Calculated properties

Compound; Symmetry; System; Functional; Remark; Result; measured
rock-salt AlAs; Fm-3m; -; PBEsol; -; mean atomic volume 18 Å3/atom; AlAs (F-43m): volume = 22.67 Å³/atom (diffraction)
Cd2TiO4; Pbam; on the lattice of Cd2SnO4; SevenNet-l3i5 (machine-learned potential); without LO-TO splitting; top zone-centre optical mode 604 1/cm; -
rock-salt CsF; -; -; PBE+D3; -; calculated bandgap energy 5.3 eV; band gap = 9.9 eV (rocksalt)
BaNbMnP2; I-4m2; -; PBEsol; -; "volumetric mass density 5.723 g cm⁻³; mean distance to the closest neighbouring atom 2.615 Å; lattice constant a 3.895 Å; lattice parameter c 13.28 Å; mean distance d_avg of the 4 nearest atoms from the P site 2.439 Å"; -
Ca2TiCrO6; I4/mmm; -; PBE+U; -; magnetization M 0.0 μB/atom; -
W3MoO12; P4/mmm; -; PBEsol; doubtful: the gap is so narrow that the bands may be inverted; directionally averaged hole effective mass (harmonic mean) 1.742 m₀; -
MnTe; P63/mmc; -1.5% biaxial strain in the (0001) plane; PBE; -; mean atomic volume 24 Å3/atom; unstrained MnTe (Fm-3m): volume = 26.73 Å³/atom (diffraction)
Mg2InAl3O8; R-3m; -; SevenNet-l3i5 (machine-learned potential); -; elastic stiffness constant C44 70.38 GPa; -
Pb6S5Se; P-3m1; -; RPBE; doubtful: it includes the strain energy of another functional's geometry; formation enthalpy -0.6 eV/atom; -
zinc-blende HfC; F-43m; +3% uniaxial strain along [001], other dimensions held; PBEsol; doubtful: the gap is so narrow that the bands may be inverted; conduction-band effective mass 0.50 m₀; -
ZrRu2Nb2N5; Imm2; at 5 GPa; PBE; -; "maximum distance from N to its first-shell neighbors 2.301 Å; volume change -1.628 %"; -
B3 MgSe; -; -; HSE06@PBE; -; calculated minimum direct band gap 3.437 eV; band gap = 4.0 eV (zincblende)